Computed values

- Nb₂MoSi₆ (No. 21): r²SCAN cell volume per atom 14.1 Å^3/atom
- C54 TiSi2 (Fddd): PBEsol cell volume per atom 13.8 Å^3/atom [experimental value: volume = 14.14 Å³/atom (diffraction)]
- rutile-type WO₂: WC cell volume per atom 11.0 Å^3/atom [experimental value: WO2 (P21/c): volume = 11.09 Å³/atom (diffraction)]
- HfTiC₂ (No. 59): PET-OMAD-S (machine-learned potential) cell volume per atom 11.1 Å^3/atom
- scheelite-type ZrGeO₄: PET-MAD-S 1.6 (machine-learned potential) cell volume per atom 10.5 Å^3/atom [experimental value: volume = 10.41 Å³/atom (diffraction)]
- Al4SnGeSi2O14 (Cm): PBE cell volume per atom 11.1 Å^3/atom
- chalcopyrite CuGaS₂ (No. 122): PBEsol cell volume per atom 18.3 Å^3/atom [experimental value: volume = 18.75 Å³/atom (diffraction)]
- HfZr₃O₈ (No. 1): MACE-MPA-0+D3(BJ) (machine-learned potential) cell volume per atom 11.5 Å^3/atom
- NiAs-type CrTe (P63/mmc): CHGNet 0.3.0 (machine-learned potential) cell volume per atom 23.2 Å^3/atom [experimental value: volume = 21.31 Å³/atom (diffraction)]
- TaWN₂ (No. 31): PBEsol cell volume per atom 12.2 Å^3/atom
- Ag2FeNi3O8 (R-3m): PBE (remark: doubtful) cell volume per atom 11.0 Å^3/atom
- Ba₂MnSnO₆ (No. 164): PBE cell volume per atom 15.8 Å^3/atom
- HfZrN2O (Cm): MACE-MPA-0+D3(BJ) (machine-learned potential) cell volume per atom 12.0 Å^3/atom
- KAg₃ (No. 221): RPBE cell volume per atom 25.2 Å^3/atom
- YScAl₂N₄ (No. 65): MACE-MPA-0 (machine-learned potential) cell volume per atom 11.2 Å^3/atom
- InBN₂ (No. 8): PBE cell volume per atom 10.3 Å^3/atom